Computed values

With r2SCAN, we obtain for Ag2MgZn(1 1 0) (Fm-3m, cubic) (6.8 Å thick) an E_surf of 0.95 J/m2. With PBEsol+SOC, we obtain for a Bi_Si center in beta-cristobalite O2Si (I-42d, tetragonal) (with 25% bismuth) a total spin moment m_s of the cell of 1 μ_B, a maximum spin magnetic moment on a single atom of 0.269 μ_B and a maximum absolute m_orb over all atomic sites of 0.002 μ_B. Calculations on Cd3S2Se3Zn2(11-20) (R3m, rhombohedral) (6.1 Å thick) with HSE06 yield a computed E_g^dir of 2.660 eV. Calculations on a neutral V_O center (site 3 of 3) in Fe2O7P2 (C2/m, monoclinic) (33 atoms/cell) with r2SCAN+rVV10 yield a total spin moment m_s of the cell of 24 μ_B and a maximum spin magnetic moment on a single atom of 3.679 μ_B. With PBEsol, we obtain for InNi2Zr2(1 1 0) (Cmmm, orthorhombic) (15.0 Å thick) a computed energy gap of 0.00 eV. Calculations on a sheet of Cu2Sb2S5 (C2/m) (1 layer) with r2SCAN+D3(BJ) yield a cleavage energy of 0.37 J/m2. With PBEsol, we obtain for MnRh2Sb(1 0 0) (I4/mmm, tetragonal) (6.1 Å thick) a workfunction of 4.48 eV. Calculations on a Ca_Y center in Al6GaN8Y (P-42m, tetragonal) (1-in-4 replacement) with r2SCAN yield a lattice parameter along the a axis of 4.496 Å, a unit cell dimension c of 9.002 Å, an avg. dopant–NN distance (4 neighbors) of 2.217 Å and a volumetric strain based on volume per atom of -0.095 %. With PBEsol, we obtain for an Ag_Rh center in FeHf3Rh2 (P4/mmm, tetragonal) (1-in-8 replacement) (remark: doubtful) a total spin moment m_s of the cell of 2.004 μ_B. As measured, undoped O8V2Zn3 (Cmce) has a band gap of 2.96 eV (powder, UV-vis absorption edge with integrating sphere). Calculations on an Ag_V center in α-O8V2Zn3 (1-in-4 replacement) with HSE06 yield a computed widest band gap in the vicinity of the Fermi level of 2.025 eV, a computed energy gap between occupied and unoccupied states of 1.173 eV, a total spin moment m_s of the cell of 4 μ_B and a maximum spin magnetic moment on a single atom of 1.068 μ_B. Calculations on BaSr7Ti8O24 (Pm-3m) with r2SCAN yield a lattice parameter along the a axis of 7.848 Å. Calculations on a Zn_W center in CaO4W (C2/c, monoclinic) (1-in-4 replacement) with r2SCAN+rVV10 yield a substitution energy E_sub of 11.43 eV. With HSE06, we obtain for the (11-20) surface of BaSrPt (P3m1) (11.0 Å film) a D(E) averaged from about 0.2 eV below to about 0.2 eV above E_F of 0.357 states/eV per atom. Calculations on a sheet of WMoTe4 (Cmm2) (3 layers) with MS1 yield a computed E_g^dir of 1.076 eV. With HSE06, we obtain for Co2CuNb (Fm-3m, cubic) a D(E) averaged from about 0.2 eV below to about 0.2 eV above E_F of 0.166 states/eV per atom and an average v_F of 3.957 10⁵ m/s. With PBEsol, we obtain for a (111)-cut slab of Ir3Rh (t ≈ 9 Å, outermost Rh atoms replaced with Co) a workfunction of 5.54 eV. With r2SCAN, we obtain for Mn4NbZr(10-10) (P-3m1, trigonal) (12.5 Å thick) a total magnetic moment per atom of 1.80 μB per atom. With PBEsol, we obtain for a S_Ge center in diamond-cubic Ge (1-in-54 replacement) a lattice parameter along the a axis of 5.699 Å, an avg. dopant–NN distance (4 neighbors) of 2.523 Å and a volumetric strain based on volume per atom of 0.652 %. Calculations on TaNbVWTe8 (Cm) with r2SCAN+rVV10 yield a mean interatomic distance between niobium and its 6 nearest neighbouring atoms of 2.786 Å and a mean interatomic distance between vanadium and its 6 nearest neighbouring atoms of 2.735 Å. With PBEsol, we obtain for a neutral Sc-on-Cr antisite in RbScCr2O8 (C2/m) (36-atom cell) a total spin moment m_s of the cell of 1 μ_B and a maximum spin magnetic moment on a single atom of 0.343 μ_B. Calculations on a neutral Ag-on-As antisite (site 1 of 2) in Ba8AgAs5 (I-4) (28-atom cell) with HSE06 (remark: doubtful: the moment doesn't fit the electron count, so bands are partly filled on this k-mesh) yield a computed widest band gap in the vicinity of the Fermi level of 1.020 eV, a computed energy gap between occupied and unoccupied states of 0.000 eV, a total spin moment m_s of the cell of 1 μ_B and a maximum spin magnetic moment on a single atom of 0.096 μ_B. With PBEsol+D3, we obtain for a P_Zn center in ilmenite O3SnZn (with 25% phosphorus) a total spin moment m_s of the cell of 0.969 μ_B and a maximum spin magnetic moment on a single atom of 0.338 μ_B. Calculations on Sc5SiTe5 (P-1) with r2SCAN yield a lattice parameter along the a axis of 5.806 Å, a cell length b of 7.111 Å and a unit cell dimension c of 8.177 Å. With TM, we obtain for a neutral V_Ga center in AlGa2Hf2 (P4/mbm, tetragonal) (relative to the pure elements, supercell of 40 atoms) (remark: doubtful: it includes the strain energy of another functional's geometry) a formation energy E_f of 2.39 eV.